DFT results

| Formula | Symmetry | Case | expt. | Method | Remark | Result |
|---|---|---|---|---|---|---|
| ferrous chloride | #12 | +0.5% uniaxial strain along [010] | - | rev-vdW-DF2 | not the ground state; doubtful | DOS within ~0.4 eV of EF 0.937 states/eV per atom |
| Se1 Sn1 Te1 | #156 | - | - | DFT (PBE) | doubtful: it includes the strain energy of another functional's geometry | formation energy per atom -0.15 eV per atom |
| Cl1 P1 W4 | #99 | - | - | rev-vdW-DF2 | - | DOS within ~0.2 eV of EF 0.686 states/eV per atom |
| Ba2 Ni1 O6 Sc2 | #107 | - | - | r2SCAN meta-GGA | - | calculated Eg sampled on the k-grid (possibly larger than the full-zone gap, set to 0 when less than 0.1 eV) 0.00 eV |
| SrSnBr4 | P4/nmm | at 4 GPa | - | DFT-LDA | - | CBM effective mass 0.44 m_0 |
| Hg1 S2 Zn1 | #156 | +2% biaxial strain in the (11-20) plane, other dimensions held | - | Stillinger-Weber (force field) | - | strain-induced change in total energy 9.706 meV/atom; average in-plane normal stress (+ tensile, − compressive) 3.229 GPa |
| tetragonal perovskite barium titanate | - | -1% biaxial strain in the (100) plane | unstrained BaTiO3 (P4mm): density = 6.017 g/cm³ (theoretical (fully dense) density); unstrained BaTiO3 (tetragonal perovskite, P4mm): a = 3.992, c = 4.038 Å (300 K, high-resolution XRD) | r2SCAN meta-GGA | - | lattice constant c 4.072 Å; density ρ 6.045 g/cm³; average nearest-neighbor distance 2.083 Å; minimum first-shell coordination distance d_min of O 1.830 Å; maximum first-shell O–neighbour separation r_max 2.005 Å; strain perpendicular to the (100) plane 0.687 % |
| Al6 O12 Sr1 Zr1 | #5 | - | - | DFT (PBE) | - | minimum first-shell coordination distance d_min of Sr 2.389 Å; maximum first-shell Sr–neighbour separation r_max 2.389 Å |